First-principles data

Crystal & Space group & Case & Theory & Remark & Result & experiment \\
\hline
tetragonal As2In3P(1 0 0) slab & I-4m2 & slab thickness = 8.5 Å & PBEsol+D3(BJ) & - & ionisation energy 4.99 eV & - \\
Zr2TiSe6 & C2/m & sheet, 2 layers & r²SCAN+D3(BJ) & - & energy of cleavage 0.38 J/m² & - \\
rhombohedral YAlO3 (yttrium orthoaluminate) & R32 & Hf replacing Y (Hf_Y), site fraction 1/8 & r2SCAN & - & unit cell dimension a 5.332 Å; unit-cell parameter c 13.70 Å; average distance from the impurity site to the 6 nearest atoms 2.139 Å; volume change per atom -1.033 % & - \\
orthorhombic strontium zirconium oxide(0 0 1) slab & Pnma & slab thickness = 11.5 Å & r2SCAN & - & surface formation energy 1.31 J/m² & - \\
rhombohedral ordered Ga0.8Al0.2Sb & R3m & - & PET-OMat-S+D3(BJ) (machine-learned potential) & without LO-TO splitting & ω_max(Γ) 328 cm-1 & - \\
monoclinic ordered Zr0.25Ti0.75O2 & Pm & neutral vacancy on the O sublattice (V_O) (site 7 of 8), 24-atom supercell, elemental reference states & PW91 & doubtful: it includes the strain energy of another functional's geometry & ΔEf 5.89 eV & - \\
orthorhombic Au2O3 (digold trioxide) & Fdd2 & (0 1 0) surface plane, slab thickness = 6.4 Å & PBE & doubtful: it includes the strain energy of another functional's geometry & surface formation energy 1.09 J/m² & - \\
orthorhombic ordered Sc0.8In0.2N & Immm & - & PBE & - & E_form -1.44 eV per atom & - \\
orthorhombic ordered Hf0.5Ti1.5N(0 1 0) slab & Amm2 & slab thickness = 7.0 Å & PBEsol & - & DOS within ~0.2 eV of EF 0.838 states/eV per atom & - \\
monoclinic CdCl2 (cadmium(II) chloride) & C2/m & Ga replacing Cd (Ga_Cd), site fraction 1/12 & HSE06@PBE & - & calculated widest gap in the density of states around EF 2.619 eV; calculated HOMO-LUMO energy gap ΔEHL 1.034 eV; total spin moment per cell 1 Bohr magnetons; maximum spin magnetic moment on a single atom 0.329 Bohr magnetons & undoped CdCl2 (R-3m): band gap 6.4 eV (single crystal, near-normal-incidence reflectance) \\
orthorhombic Cu5NiSn2 & Pmm2 & - & PBE & - & DOS within ~0.4 eV of EF 0.367 states/eV per atom & - \\
CaCuO2 & P4/mmm & neutral O vacancy, 32-atom cell, from the pure elements & AM05 & doubtful: it includes the strain energy of another functional's geometry & ΔEf 2.30 eV & - \\
α-silicon nitride & - & O replacing N (O_N) (site 2 of 4), site fraction 1/16 & PBE & doubtful: it includes the strain energy of another functional's geometry & energy of substitution 1.49 eV & - \\
tetragonal As2Pd2Sr(1 0 0) slab & I4/mmm & slab thickness = 8.9 Å & PBE & - & calculated band gap Eg 0.00 eV & bulk As2Pd2Sr (I4/mmm): band gap 0 eV (a metal, no gap) \\
BiCl3 & - & sheet & WC & - & electron affinity (EA) 4.52 eV & - \\
monoclinic ordered Hf0.5Zr0.5O2 & Pc & - & PBE & - & average distance between Zr and its 7 nearest neighbours 2.172 Å & - \\